| formula | space group | theory | volume per atom [A^3/atom] | experiment |
|---|---|---|---|---|
| NiMgKAtO₆ | P312, No. 149 | r2SCAN+U | 15.9 | - |
| BiCdSrI | R3̄m, No. 166 | r2SCAN+rVV10 | 37.1 | - |
| Ti₆C₃P | P2₁/m, No. 11 | r2SCAN | 12.4 | - |
| GaHfIr₂ | P4/mmm, No. 123 | r2SCAN | 15.6 | - |
| RbLiPdCl6 | P312 | r2SCAN+rVV10 | 27.5 | - |
| ReRbO₃S | P2₁/c, No. 14 | r2SCAN | 21.9 | volume 21.66 Å³/atom (diffraction) |
| RbGeON | Pca21 | r2SCAN | 16.2 | - |
| CeK₂CsCl₈ | P2/m, No. 10 | r2SCAN+rVV10 | 29.4 | - |
| YCl₃O₁₂ | P6₃/m, No. 176 | r2SCAN | 13.5 | - |
| C16H38N4O4 | P-1 | r2SCAN+rVV10 | 7.5 | - |
| NiCs₄As₂ | R3̄m, No. 166 | r2SCAN+rVV10 | 42.8 | - |
| CuPd₁₄W | P4/mmm, No. 123 | r2SCAN | 14.7 | - |
| ZnLiH₃ | P2₁/m, No. 11 | r2SCAN+rVV10 | 9.8 | - |
| Pd₅BaAs₂ | Immm, No. 71 | r2SCAN | 18.9 | - |
| VPu₃Na₄S₈ | R3̄m, No. 166 | r2SCAN | 22.4 | - |
| CaCuCl4 | P21/c | r2SCAN+U+rVV10 | 24.0 | - |